Crystal; Space group; Case; Functional; Remark; Result; experiment
Ti2NiZn5 (100) surface; I4/mmm, no. 139; film thickness 3.8 Å; DFT (r2SCAN); -; magnetic moment 0.39 μB/atom; -
BeAs2; P2_1/c, no. 14; neutral As interstitial (As_i), 48-atom cell, As-rich growth conditions; PET-OMat-S (machine-learned potential); -; formation energy E_f 2.26 eV; -
Ru7IrSi8; Fmmm, no. 69; neutral Si vacancy (V_Si) (next to 2 Ir and 6 Ru), 32-atom supercell; HSEsol; doubtful; density of states within about 0.4 eV of the Fermi energy 0.138 states/eV per atom; -
CrPt5; -; (010)-oriented film, thickness ~12 Å, Ir replacing the outermost Pt atoms; DFT (LDA); -; vacuum work function 5.36 eV; -
SnTiO3 (010) surface; P2_1/m, no. 11; film thickness 3.7 Å; MS1; -; calculated bandgap 3.15 eV; bulk SnTiO3 (R-3): band gap 1.82 eV (powder, diffuse reflectance)
Sc6ZnSb2; P-62m, no. 189; -; hybrid DFT (HSE06); -; density of states within about 0.4 eV of the Fermi energy 0.748 states/eV per atom; -
TiMnFeAl; F-43m; -; DFT (PBEsol); doubtful: two programs disagree under PBEsol; "refractive index at a wavelength of 589 nm 3.551; absorption index k at 589 nm 3.042; absorption index k at 193 nm 1.673"; -
Hf4S (001) surface; P2/c, no. 13; film thickness 5.7 Å; DFT (r2SCAN); -; surface energy σ 1.99 J m-2; -